potassium trichlorostannate in R3c / r²SCAN+rVV10 / V/N 32.5 Å³ per atom
LiYSiO4 in Pna21 / r²SCAN / V/N 12.0 Å³ per atom
intermetallic Nb2VRu3 in Pmma / r²SCAN+rVV10 / V/N 14.9 Å³ per atom
potassium thioantimonate in I-43m / r²SCAN+rVV10 / V/N 28.0 Å³ per atom [measured: K3SbS4 (Cmc21): volume 29.12 Å³/atom (diffraction)]
SrCaCdO3 in C2/m / HSE06 / V/N 14.6 Å³ per atom
Ge6Si in R-3 / r²SCAN+rVV10 / V/N 22.2 Å³ per atom
intermetallic LaIr3Zn2 in P6/mmm / r²SCAN / V/N 17.4 Å³ per atom
gold aluminum sulfide (AuAlS2) in R-3m / r²SCAN / V/N 19.4 Å³ per atom
Zn2(TeO3)Cl2 in P21/c / r²SCAN+D4 / V/N 19.3 Å³ per atom [measured: Zn2(TeO3)Cl2 (Pccn): volume 19.34 Å³/atom (123 K, diffraction)]
Na2Cu2ZnTe3 in Imm2 / r²SCAN / V/N 24.3 Å³ per atom
intermetallic BaMg2Pt2 in I4/mmm / PBE / V/N 23.2 Å³ per atom
monocalcium aluminate-II / r²SCAN / V/N 12.5 Å³ per atom [measured: volume 12.76 Å³/atom (diffraction)]
Ge2SbP3 in Pnma / r²SCAN / V/N 24.6 Å³ per atom
Er2NiGe6 in Amm2 / r²SCAN / V/N 18.7 Å³ per atom
AlHS2 in Pmn21 / r²SCAN / V/N 19.5 Å³ per atom
CsCl-type LaHg in Pm-3m / r²SCAN / V/N 29.6 Å³ per atom [measured: volume 28.85 Å³/atom (diffraction)]
iridium gallium germanide (IrGaGe) in Cm / r²SCAN / V/N 16.5 Å³ per atom
Th2GeN2Se2 in R-3m / r²SCAN / V/N 21.1 Å³ per atom
Ni3Sn-type La3Al / r²SCAN / V/N 30.9 Å³ per atom
intermetallic LiMgBe3Al in R3m / r²SCAN / V/N 12.7 Å³ per atom
Ca3Cd2In in P4/mmm / r²SCAN / V/N 28.0 Å³ per atom
LiHCl2 in P-421m / r²SCAN / V/N 19.2 Å³ per atom
LiGaGeSe4 in I-4 / r²SCAN+rVV10 / V/N 24.8 Å³ per atom
LiHo(CO3)2 in R-3 / r²SCAN / V/N 10.5 Å³ per atom